DFT results

Formula & Symmetry & Functional & Formation enthalpy [eV per atom] & observed \\
\hline
GdMnGe & Pnma & r²SCAN & -0.7 & - \\
Ca$_3$Mn$_2$Cu$_2$As$_4$ & P$\bar{3}$m1 & r²SCAN & -0.9 & - \\
LaAu$_2$GaSn & P4/nmm & r²SCAN & -0.7 & - \\
CaAg$_2$ & Fd$\bar{3}$m & r²SCAN & -0.2 & CaAg2 (KHg2 type, Imma): formation enthalpy = -72.31 kJ/mol (solution calorimetry) \\
CrMnGa & I4mm & r²SCAN & -0.1 & - \\
CuZrTiS$_4$ & Imma & r²SCAN & -1.4 & - \\
MoP$_5$O$_{15}$ & P2$_1$/m & r2SCAN+U+rVV10 & -2.1 & - \\
CaNiRuGe$_2$ & I$\bar{4}$m2 & r²SCAN & -0.6 & - \\
LiMgIrCl$_6$ & P$\bar{3}$1c & r²SCAN & -1.5 & - \\
NiIr & Pmma & r²SCAN & 0.1 & - \\
ZrTiPt2Sn2 & Pm & r²SCAN & -1.0 & - \\
La$_6$Sb$_5$S & C2/m & r2SCAN+rVV10 & -1.7 & - \\